Cl3 Sc1 in P63/m; evGW0@r2SCAN; calculated band gap 6.68 eV
Cs1 F6 Pt1 in R-3m, uniaxial strain ∥ [1-100]: -1%; GGA-PBEsol; volume 18.0 Å³/atom
O4 Ta1 Ti1 in I41/a, under an applied pressure of 20 GPa; r²SCAN; lattice constant a 4.834 Å; lattice constant c 9.801 Å; density 8.491 g/cm³; mean distance to the nearest neighbour 1.934 Å; mean distance from the Ti site to its 8 nearest neighbours 2.161 Å
Hf2 Ni2 Pd2 Sb4 Ti1 in Pm, under an applied pressure of 16 GPa; r²SCAN; volume 17.2 Å³/atom
Hf1 Ir8 Mg3 in P3m1; MACE-MPA-0 (machine-learned potential); bulk modulus 212 GPa
AgAlGeS4 in I-4, -2% uniaxial strain along [001]; vdW-DF-C09; hole mass (harmonic mean over directions) 1.127 m_e
Al5 Co4 Mo1 in P4/mmm, -1.2% (001) biaxial strain; r²SCAN; lattice constant a 2.786 Å; lattice constant c 15.44 Å; density 6.468 g/cm³; mean distance to the nearest neighbour 2.467 Å; shortest distance from Co to its first shell of neighbours 2.425 Å; longest distance from Co to its first shell of neighbours 2.446 Å
AgCu2Al3 in P-3m1; HSE (remark: doubtful: it includes the strain energy of another functional's geometry); formation energy -0.04 eV/atom
Ag1 As1 Cu2 S4 in Pmn21; HSE; calculated band gap 1.35 eV
LaMnPtGe2 in I-4m2, -2% biaxial strain in the (001) plane; GGA-PBEsol; density of states within about 0.4 eV of the Fermi level 0.706 states/eV per atom; largest spin moment on one atom 3.196 μB; energy relative to the unstrained cell 8.115 meV/atom; mean in-plane stress, positive in tension -3.375 GPa
CSe2 in Pbcn; r2SCAN+D3(BJ) (remark: doubtful); electron effective mass 1.11 m_e
Ba6 O8 Sn1 in Fm-3m; r²SCAN; Poisson's ratio (Hill average) 0.293; longitudinal speed of sound in a polycrystal 4.784 km/s; transverse speed of sound in a polycrystal 2.590 km/s; elastic Debye temperature 312.6 K
Ca3 O6 Se1 in R-3; r2SCAN+rVV10; hole mass (harmonic mean over directions) 2.292 m_e
Sb2 Sn1 Zn1 in I-42d; r²SCAN; lattice constant a 6.311 Å; lattice constant c 12.67 Å; density 5.627 g/cm³; mean distance to the nearest neighbour 2.693 Å; shortest distance from Zn to its first shell of neighbours 2.645 Å; longest distance from Zn to its first shell of neighbours 2.645 Å [experiment: a = 6.28, c = 12.56 Å (chalcopyrite), density = 5.752 g/cm³ (chalcopyrite, X-ray)]
Ge2 Ir1 Pd1 Ru4 in P-4m2; HSE03; volume 13.7 Å³/atom
Al3 Ga1 Se6 in Cm, +3% (001) biaxial strain; GGA-PBEsol (remark: doubtful); electron effective mass 0.42 m_e
C8H6O4S2W in P-1, under an applied pressure of 2 GPa; SOGGA; hole mass (harmonic mean over directions) 3.295 m_e
Au1 Cu1 Zr4 in I422; SevenNet-l3i5 (machine-learned potential) (remark: without LO-TO splitting); highest zone-center phonon 180 cm-1
Be1 S3 Te1 Zn3 in Imm2, Cm chemical order, 42% hetero-pairs; mBEEF (remark: doubtful: it includes the strain energy of another functional's geometry); energy relative to the R3m order 8.771 meV/atom
Se in R-3m, under an applied pressure of 8 GPa; DFT-LDA; volume 19.4 Å³/atom [experiment: Se (P21/c) at ambient pressure: volume = 28.47 Å³/atom (173 K, diffraction)]
Hg5 Mg1 Se5 Te1 in Pmm2; GGA-PBEsol; volume 29.6 Å³/atom
Cd1 Hg3 Te8 Zn4 in P3m1; Stillinger-Weber (force field); elastic constant C44 14.65 GPa; Poisson's ratio (Hill average) 0.334; longitudinal speed of sound in a polycrystal 3.285 km/s; transverse speed of sound in a polycrystal 1.642 km/s; elastic Debye temperature 174.7 K
Cu1 Fe1 Ni2 Pt1 in Pm, Pm chemical order, 47% hetero-pairs; TASK; density of states within about 0.4 eV of the Fermi level 0.874 states/eV per atom; spin polarisation near the Fermi level -66.70 %; largest spin moment on one atom 3.136 μB
MgLa2HfO6 in R3, on the lattice of MgY2HfO6; HSE; onset of strong absorption (10 per μm) 6.743 eV; reflectance at 589 nm 12.47 %; refractive index at 589 nm 2.092; extinction coefficient at 589 nm 0.000; refractive index at 193 nm 2.751; extinction coefficient at 193 nm 0.003
TiNb2NiCu6 in P4mm; r²SCAN; density of states within about 0.2 eV of the Fermi level 0.759 states/eV per atom
SrNiRuGe2 in I-4m2, +0.8% biaxial strain in the (100) plane; vdW-DF-cx; density of states within about 0.2 eV of the Fermi level 0.376 states/eV per atom
Co5 Cu2 Ni3 in Amm2; HSE (remark: doubtful: it includes the strain energy of another functional's geometry); formation energy 0.02 eV/atom
Al4SnSiTe2 in I-4, on the lattice of Al4SnSiSe2; PBEsol+D3(BJ); calculated smallest direct gap 0.738 eV
Cd2 Se1 Te3 Zn2 in P-4m2; Stillinger-Weber (force field) (remark: without LO-TO splitting); highest zone-center phonon 297 cm-1
B2 Ba1 Ge1 O6 in R-3; HSE; electron effective mass 1.15 m_e
Al3Te2Se2 in C2/m, +1.5% biaxial strain in the (100) plane, other dimensions held; PBEsol+D4; density of states within about 0.2 eV of the Fermi level 0.220 states/eV per atom; energy relative to the unstrained cell 4.205 meV/atom; mean in-plane stress, positive in tension 1.928 GPa
ZrSc2Ti3Sn3 in Amm2; PET-MAD-S 1.6 (machine-learned potential) (remark: doubtful: it relaxed to a cell whose proportions differ from the given one's by over 8%); shear modulus (Hill average) 45.83 GPa; Young's modulus (Hill average) 117.6 GPa; Poisson's ratio (Hill average) 0.283; longitudinal speed of sound in a polycrystal 5.080 km/s; transverse speed of sound in a polycrystal 2.796 km/s; elastic Debye temperature 334.1 K